Simulation summary

With DFT (PBEsol), we obtain for HfTaNbC3 (Imm2) a rigidity modulus of 218 GPa and a Young's modulus E of 528 GPa.

Calculations on AlRuLu2 (P4/mmm, tetragonal) with DFT (r2SCAN) yield an average volume per atom of 20.0 Å3/atom.

Calculations on an Al5Co2Li4(010) slab (Cmcm, orthorhombic) with DFT (r2SCAN) yield a surface energy γ of 0.45 J/m2.

With hybrid DFT (HSE06), we obtain for Ba2SnTe3 (P21/c) a net magnetization of 0.00 μB per atom.

Calculations on a LuLaB2O6(21-1) slab (P2_1/c, monoclinic) with DFT (r2SCAN) yield a surface energy γ of 0.91 J/m2.

With r2SCAN+rVV10, we obtain for an In5Zn2Rh5(010) slab (Pmn2_1, orthorhombic) a work function φ of 4.59 eV.

Calculations on Ag2SiTe3 (Cc, monoclinic) with hybrid DFT (HSE06) yield an average volume per atom of 30.6 Å3/atom.

With hybrid DFT (HSE06), we obtain for AgBeAlTe3 (Cc) (carriers: holes) a HSE06 hole effective mass along the lightest direction of 0.45 m₀, a HSE06 hole effective mass along the heaviest direction of 0.78 m₀, an assured hole density-of-states effective mass (HSE06) of 0.59 m₀, a hole Fermi surface complexity factor (HSE06) of 1.0, an assured Nv*K* for holes (HSE06) of 1.0 and a min[E_VB1(k) − E_VB2(k)] for the top two valence bands near the VBM (HSE06) of 0.01 eV.

Calculations on Ru4Pb3O13 (Pmma, orthorhombic) with DFT (r2SCAN) yield an average volume per atom of 13.3 Å3/atom.

Calculations on a neutral O vacancy in InAsO4 (P3121) (O-rich) with hybrid DFT (HSE06) yield a defect formation energy of 2.43 eV.

Calculations on KLiCa2Mg2Mn2V2P6O24 (P1, triclinic) with r2SCAN+U (remark: the magnetic order is undecided) yield a largest atom-resolved magnetic moment of 4.33 Bohr magnetons, a spontaneous magnetization of 0.10 T and a FM stabilisation energy against the most favourable competing order of -7 meV per magnetic atom.

Calculations on Mo2P2O7 (C2/c) with r2SCAN+U yield a formation energy per atom of -2.09 eV atom⁻¹.

With DFT (r2SCAN), we obtain for a SnSrTe2(010) slab (Pmn2_1, orthorhombic) an ionisation energy of 4.73 eV.

Calculations on In2Ag2GeSe6 (Cc, monoclinic) with the study of doping limits (r2SCAN+rVV10, against HSE06's band edges) yield an EC − EF at the n-type doping limit of -0.01 eV and a p-type Fermi-level pinning energy above the valence-band maximum of 0.34 eV.

Calculations on Al4Zr16C13S7 (P3m1, trigonal) with DFT (r2SCAN) yield a formation energy per atom of -1.20 eV atom⁻¹.

With r2SCAN+rVV10, we obtain for In2ZnGeP4 (I-42m, tetragonal) a net magnetization of 0.00 μB per atom.

With r2SCAN+rVV10, we obtain for Na6MgS4O16 (P1, triclinic) a formation energy per atom of -2.04 eV atom⁻¹.

Calculations on B1 scandium monoantimonide with hybrid DFT (HSE06) yield a computed bandgap of 0.00 eV.

Calculations on the (100) surface of Ni14Pd2B (I4/mmm) with DFT (r2SCAN) yield a surface energy γ of 2.19 J/m2.

Calculations on an Ir2Si(211) slab (P4/nmm, tetragonal) with DFT (r2SCAN) yield a work function φ of 5.04 eV.

With hybrid DFT (HSE06), we obtain for KVO3 (potassium vanadium trioxide) (Pbcm, orthorhombic) a computed smallest valence-to-conduction band separation at the same k-point of 4.66 eV. Measurements on it find a band gap of 3.1 eV (powder, 295 K, diffuse reflectance).

With revTPSS, we obtain for IrLa2 (Pnma, orthorhombic) a net magnetization of 0.00 μB per atom.

Calculations on a TaSnBaKO6(211) slab (F-43m, cubic) with DFT (r2SCAN) yield a surface energy γ of 1.49 J/m2.

Calculations on a (210)-oriented surface of Ag2S (disilver sulfide) (Pn-3m, cubic) with DFT (r2SCAN) (remark: perhaps lowered by a distortion) yield a surface energy γ of 0.26 J/m2.